We ran MACE-MPA-0 (machine-learned potential) on hexagonal cadmium telluride and found that its volume is 36.9 Å³ per atom. When CdTe (F-43m) is measured, the volume is 34.01 Å³/atom (diffraction).

We ran MACE-MPA-0+D3(BJ) (machine-learned potential) on I substituting for S (site 3 of 5) in Hf3ZrS5Se3 (space group Pm) (1 in 10) and found that its substitution energy is 0.51 eV.

When Bi<sub>Te</sub> in MoSTe (space group P-3m1) (1 out of 8) is calculated with PBE, the theoretical gap between filled and empty levels is 0.000 eV.

When the (110) surface of VMoNi4 (space group C2/m) (7.4 Å film) is calculated with PET-OMat-S (machine-learned potential), the surface energy is 2.87 J/m².

We ran PBE on a (001)-oriented surface of tin disulfide (SnS<sub>2</sub>) (space group Fd-3m) (t<sub>film</sub> = 7.9 Å) and found that its theoretical band gap is 0.98 eV. In the lab, SnS2 (P-3m1) shows a band gap of 2.2 eV (n-type).

We ran r²SCAN on B<sub>i</sub><sup>0</sup> in 6R-tantalum disulfide (sulfur-rich, 24 atoms/cell) (remark: doubtful: it includes the strain energy of another functional's geometry) and found that its defect formation energy is 0.97 eV.

We ran HSE06@PBE on an ultrathin sheet of BiSbTe<sub>3</sub> (space group C2/m) (number of layers: 2) and found that its ionization potential is 4.88 eV.

When an ultrathin sheet of In<sub>2</sub>TeSe (space group R3m) (number of layers: 3) is calculated with r²SCAN+D3(BJ) (remark: doubtful), the electron affinity is 4.12 eV.